At the DFT (r2SCAN) level, BaBi2O6 (space group No. 162) shows a bulk elastic modulus of 77 GPa.
According to DFT (r2SCAN), Rb6BaBi4Zr4O18 (space group P2/m) has a bulk elastic modulus of 46 GPa.
According to DFT (r2SCAN), La2Lu3YMoSb2 (space group No. 38) has a bulk elastic modulus of 61 GPa.
According to DFT (r2SCAN), ScHfCo6B4 (space group No. 47) has a bulk elastic modulus of 252 GPa.
According to DFT (r2SCAN), Rh2AgSn (space group No. 225) has a bulk elastic modulus of 183 GPa.
At the DFT (r2SCAN) level, Lu2MnMo2O12 (space group No. 60) shows a bulk elastic modulus of 21 GPa.
At the DFT (r2SCAN) level, RhSn11Ge4O31F (space group Fmm2) shows a bulk elastic modulus of 210 GPa.
At the DFT (r2SCAN) level, TiAl12 (space group P63/m) shows a bulk elastic modulus of 94 GPa.
At the DFT (r2SCAN) level, Cs2AgVS4 (space group No. 70) shows a bulk elastic modulus of 17 GPa.
At the DFT (r2SCAN) level, NaLi5Ni6Sn6 (space group No. 11) shows a bulk elastic modulus of 71 GPa.
According to r2SCAN+rVV10, Cs7SbTe2 (space group No. 11) has a bulk elastic modulus of 12 GPa.
Experimentally, Ge (diamond structure, Fd-3m) has a bulk modulus of 77 GPa (single crystal). According to r2SCAN+rVV10, Ge (space group Cmcm) has a bulk elastic modulus of 64 GPa.
At the DFT (r2SCAN) level, Mg2Ir2Ga (space group No. 139) shows a bulk elastic modulus of 107 GPa.
At the r2SCAN+rVV10 level, Pt3Te5Se (space group No. 157) shows a bulk elastic modulus of 59 GPa.
At the r2SCAN+rVV10 level, OsInGa2 (space group P-421m) shows a bulk elastic modulus of 129 GPa.
At the DFT (r2SCAN) level, Ba2Sc8Pd7Sb8S2 (space group No. 115) shows a bulk elastic modulus of 84 GPa.
According to DFT (LDA), Pt4In3Ge4 (space group No. 166) has a bulk elastic modulus of 131 GPa.
According to DFT (r2SCAN), Ti7WCu8P12 (space group No. 6) has a bulk elastic modulus of 144 GPa.
At the DFT (r2SCAN) level, AgPO3 (silver metaphosphate) (space group No. 15) shows a bulk elastic modulus of 27 GPa.
According to r2SCAN+rVV10, Bi10MnTe7 (space group No. 156) has a bulk elastic modulus of 35 GPa.
According to DFT (r2SCAN), Hf5Si4 (space group No. 92) has a bulk elastic modulus of 153 GPa.
According to DFT (r2SCAN), Zr2NiP2 (space group No. 194) has a bulk elastic modulus of 168 GPa.
According to DFT (r2SCAN), Cu6HfWTe4Se4 (space group No. 216) has a bulk elastic modulus of 36 GPa.
According to DFT (r2SCAN), Nb4Fe6AlSi (space group No. 164) has a bulk elastic modulus of 170 GPa.
At the DFT (r2SCAN) level, Ni4CuZnSi7 (space group No. 74) shows a bulk elastic modulus of 156 GPa.
At the DFT-PBEsol level, Ru4AlSi3 (space group Im-3m) shows a bulk elastic modulus of 267 GPa.
At the DFT (r2SCAN) level, Sc2ZrCd2B4 (space group P-3m1) shows a bulk elastic modulus of 117 GPa.
According to DFT (r2SCAN), AgAuSe (space group No. 12) has a bulk elastic modulus of 41 GPa.
According to DFT (r2SCAN), Ni6Pd5Ge6 (space group No. 35) has a bulk elastic modulus of 157 GPa.
At the DFT (r2SCAN) level, LuTc2 (space group No. 194) shows a bulk elastic modulus of 190 GPa.
Measurements on SrGeO3 (Pm-3m) find a bulk modulus of 194 GPa (powder X-ray diffraction in a diamond anvil cell). According to DFT (r2SCAN), SrGeO3 (space group I41/a) has a bulk elastic modulus of 115 GPa.
At the r2SCAN+rVV10 level, Cs2Sn2S3 (space group No. 15) shows a bulk elastic modulus of 14 GPa.